Simulation summary

DD-r²SCANH with spin-orbit coupling gives TlPb<sub>2</sub>BrCl<sub>6</sub> (space group P2<sub>1</sub>/m) a computed band gap of 3.22 eV.

r2SCAN meta-GGA gives Ac<sub>2</sub>MgNi<sub>2</sub> (space group P4/mbm) a computed band gap of 0.00 eV.

HSE06 hybrid DFT gives Rb<sub>2</sub>ScInO<sub>4</sub> (space group P2/m) a computed band gap of 4.37 eV.

r2SCAN meta-GGA predicts that lanthanum monosilicide (LaSi) (space group Cmcm) has a computed band gap of 0.00 eV. When LaSi (Pnma) is measured, the band gap is 0 eV (a metal, no gap).

HSE06 hybrid DFT predicts that LuBN2 (space group R-3m) has a computed band gap of 3.94 eV.

r2SCAN meta-GGA predicts that Li<sub>4</sub>Ca<sub>2</sub>MgSi<sub>2</sub>N<sub>6</sub> (space group C2/m) has a computed band gap of 3.80 eV.

r2SCAN meta-GGA gives ThZrN<sub>2</sub> (space group R-3m) a computed band gap of 0.00 eV.

r²SCAN+rVV10 gives δ-titanium(II) hydride (no spin) a computed band gap of 0.00 eV. Experimentally, TiH2 (Fm-3m) has a band gap of 0 eV (metallic, no gap).

DD-r²SCANH with spin-orbit coupling predicts that cesium hexafluoroaurate(V) (CsAuF<sub>6</sub>) (space group F-43m) has a computed band gap of 8.64 eV.

r2SCAN meta-GGA gives ReNiP (space group P-62m) a computed band gap of 0.00 eV.

HSE06 hybrid DFT gives UTaO<sub>5</sub>F (space group P2<sub>1</sub>/m) a computed band gap of 3.57 eV.

HSE06 hybrid DFT predicts that TlYO2Br2 (space group Pmmn) has a computed band gap of 1.86 eV.